* GaY3S6 (R3): r2SCAN formation energy per atom -1.9 eV per atom
* NbZrSi (210) surface (Pnma): r2SCAN surface formation energy 2.1 J/m2
* wolframite-type NbInO4 (11-1) surface: r2SCAN surface formation energy 1.0 J/m2
* AgBaSeF (P4/nmm), temperature: 300, bands: hse06, carriers: electrons, doping: 19: r²SCAN's bands fitted to HSE06's (without spin-orbit coupling) input band gap at the HSE06 level 2.27 eV
* Mg4Se3S (R3m): r²SCAN+rVV10 maximum directional lattice thermal conductivity at room temperature from the Boltzmann transport equation with r2SCAN 18.17 W/(m K)
* Re2TaHf (331) surface (Fm-3m): r2SCAN surface formation energy 3.3 J/m2
* In2SrSe4 (Fddd): r²SCANh total magnetic moment per atom 0.0 μB per atom
* FeMnO3 (Ibca), u: 6.0, double counting: following, bands: pbesol, kelvin: 600, wavelength: 633: PBEsol+DMFT at 600 K with U = 6 eV and no U on the anions band gap in the paramagnetic state (DMFT optics) 0.8 eV, DMFT reflectance at 633 nm 17 %, absorption coefficient at a wavelength of 633 nm from dynamical mean-field theory 10.3 per μm, photon energy at which an insulator's DMFT absorption coefficient reaches 5 μm⁻¹ 1.1 eV, DMFT solar absorptance of an insulating film 200 nm thick 72 %
* ordered In0.75Al0.25As (P-43m): G0W0 from r²SCAN (with r²SCAN's spin-orbit coupling added) computed smallest direct gap from G0W0 with spin-orbit coupling 1.00 eV, computed energy of the minimum direct gap above E_g in G₀W₀ with SO coupling 0.00 eV
* ordered Mg0.75Cd0.25Se (Pmn2_1): r2SCAN shear elastic modulus 17 GPa, tensile modulus 45 GPa
* ordered Cd0.2Zn0.8Se (I-4m2): HSE06 computed smallest direct band-gap energy E_g,dir 2.17 eV; vs experiment: Cd0.2Zn0.8Se (alloy, zincblende, F-43m): band gap = 2.37 eV (film, 300 K, spectroscopic ellipsometry)
* La3PbO6 (C2/c): HSE06 computed smallest direct band-gap energy E_g,dir 2.68 eV, computed band gap with SOC 2.64 eV, density 6.69 g cm⁻³, E_compound − E_competing phases 64 meV/atom
* Y6IrSe5 (C2/m): r²SCAN+rVV10 computed energy gap 0.0 eV
* TaBaSe3 (10-10) surface (P6_3/mmc): r2SCAN surface formation energy 0.2 J/m2
* Al2InP3 (Cc): ensemble Monte Carlo (on r²SCAN's valleys corrected by HSE06) drop in electron drift velocity from its peak to its value at twice the peak field 11 %, maximum electron drift velocity 1.27 10⁷ cm/s, field strength at which the electron drift velocity rises to 90% of its maximum 50 kV/cm, longitudinal electron mobility (∥ E, Monte Carlo) 600 cm2/V·s, average carrier energy for electrons under a 100 kV/cm applied field 0.197 eV, average electron velocity over the first 50 nm at 100 kV/cm 1.43 10⁷ cm/s
* Al2Zn3SeS5 (R3): HSE06 computed smallest direct band-gap energy E_g,dir 3.54 eV